Q: What does EAM (force field) give for ZrCuAl (space group No. 74) (-1.5% uniaxial strain along [010])?
A: The elastic strain energy is 1.017 meV atom⁻¹ and the σ (uniaxial, tension positive) is -1.320 GPa.

Task: estimate the r2SCAN result for Rh4Zn3As (space group No. 139) (on the lattice of Rh4Zn3Sb).
Answer: average nearest-neighbor distance ⟨d_NN⟩ 2.611 Å and mean bond length between the As site and its 8 nearest neighbours 2.605 Å

Q: What does PET-OMat-S (machine-learned potential) give for delafossite copper(I) gallium oxide (space group No. 166) (-0.75% uniaxial strain along [11-20])?
A: The mean atomic volume is 11.3 Å^3/atom.
In experiments on unstrained CuGaO2 (R-3m), the volume is 11.32 Å³/atom (diffraction).

Task: estimate the rev-vdW-DF2 result for α-Sn (space group Fd-3m).
Answer: calculated energy band gap 0.00 eV
In experiments on Sn (Fd-3m), the band gap is 0.0 eV (α, 0 K).

Q: What does LDA give for CuNi (space group No. 51)?
A: The mean density of states in a window of roughly ±0.2 eV centred on E_F is 1.298 states/eV per atom.

Task: estimate the r2SCAN result for CaCd5Se6 (space group C2/m) (remark: doubtful).
Answer: hole conductivity effective mass (directional harmonic mean) 0.451 m_e

Task: estimate the r2SCAN+D3(BJ) result for C10H24P2O4 (space group C2/m).
Answer: m_e* 2.01 m_e

Task: estimate the MS1 result for LaB4C4 (space group P-6m2) (+2.4% biaxial strain in the (0001) plane, other dimensions held).
Answer: mean density of states in a window of roughly ±0.2 eV centred on E_F 0.399 states/eV per atom, elastic strain energy 24.58 meV atom⁻¹ and average in-plane stress (tensile positive) 11.86 GPa

Task: estimate the r2SCAN result for Ti2W7 (space group P-3m1) (+3.6% uniaxial strain along [1-100]).
Answer: mean atomic volume 16.0 Å^3/atom

Task: estimate the r2SCAN result for Fe3PtPdNi7 (space group No. 69) (Fmmm order with 100% unlike pairs).
Answer: ρ_calc 10.37 g/cm^3, average nearest-neighbor distance ⟨d_NN⟩ 2.516 Å, a 7.207 Å, b-axis length 7.229 Å and unit-cell edge length c 21.63 Å

Task: estimate the LDA result for Mn2Rh3Ge (space group No. 194) (remark: not the ground state).
Answer: mean density of states in a window of roughly ±0.4 eV centred on E_F 0.787 states/eV per atom, DOS spin polarization near E_F 8.87 % and largest atomic spin magnetic moment 3.757 Bohr magnetons

Q: What does PBEsol give for Pd2Ni3In2 (space group No. 12)?
A: The mean bond length between the Ni site and its 12 nearest neighbours is 2.712 Å.

Task: estimate the HSE06 result for CsAlSe2 (space group No. 71) (at 8 GPa).
Answer: a 5.745 Å, b-axis length 6.941 Å, unit-cell edge length c 10.49 Å, ρ_calc 5.047 g/cm^3 and average nearest-neighbor distance ⟨d_NN⟩ 2.579 Å

Task: estimate the PBEsol result for NaTi2O4 (space group No. 44).
Answer: mean density of states in a window of roughly ±0.2 eV centred on E_F 0.174 states/eV per atom and total-energy difference E − E_Pnma 82.67 meV atom⁻¹

Q: What does r2SCAN give for SrInAlSe4 (space group P4/nbm)?
A: The m_e* is 0.29 m_e.

Q: What does r2SCAN give for Ta7Pd6 (space group No. 166)?
A: The calculated energy band gap is 0.00 eV.